Computed values

| crystal | space group | system | theory | remark | result | experiment |
|---|---|---|---|---|---|---|
| Rh2Ru | I4/mmm | - | MS0 | - | average DOS within approximately ±0.2 eV of the Fermi level 0.892 states/eV per atom; average v_F 5.782 10⁵ m/s | - |
| Pt2Ta | Cmcm | - | r2SCAN+SOC | - | average DOS within approximately ±0.2 eV of the Fermi level 0.357 states/eV per atom | - |
| RuIrLa4Ca4 | I4/mmm | - | PET-OMAD-S (machine-learned potential) | - | isotropic shear modulus μ (Hill approximation) 13.30 GPa; VRH Young's modulus 35.79 GPa; largest normal-mode wavenumber at the simulation cell's Brillouin-zone center 208.9 cm⁻¹; Poisson's ratio (Hill) 0.346; longitudinal sound speed in the polycrystalline material 3.439 km/s; aggregate shear-wave velocity V_S 1.670 km/s | - |
| Os2CaAs2 | I4/mmm | - | PET-OMat-S (machine-learned potential) | without LO-TO splitting | maximum zone-center phonon frequency (no LO-TO splitting) 254 cm⁻¹ | - |
| ordered PbSn2Te0.5Se2.5 | C2 | - | r2SCAN+rVV10 | doubtful: it includes the strain energy of another functional's geometry | ΔH_mix relative to PbSn2Te3 (Immm) and PbSn2Se3 (Immm) 10.66 meV/atom | - |
| ZnCuLi3Hf | R3m | - | PET-OMat-S (machine-learned potential) | - | bulk modulus B 56 GPa | - |
| PtTl2F6 | Fm-3m | - | HSE06 | - | calculated band-gap energy 4.33 eV | - |
| PbCaK2O4 | P2/m | - | PBEsol | - | E_form -1.74 eV per atom | - |
| Zn2PdBa | R-3m | +2.4% equibiaxial strain in (0001) | PBEsol | - | V/N 24.0 Å³ per atom | - |
| L12 Tl3Y | - | - | LDA | - | V/N 24.6 Å³ per atom | volume 25.71 Å³/atom (diffraction) |
| ordered SrSe0.8Te0.2 | Immm | - | GW (G₀W₀@HSE06) | - | calculated band-gap energy 3.38 eV | - |
| ordered Mg0.5Zn0.5Pd | Fm-3m | - | LDA | - | average DOS within approximately ±0.2 eV of the Fermi level 0.420 states/eV per atom; average v_F 7.041 10⁵ m/s | - |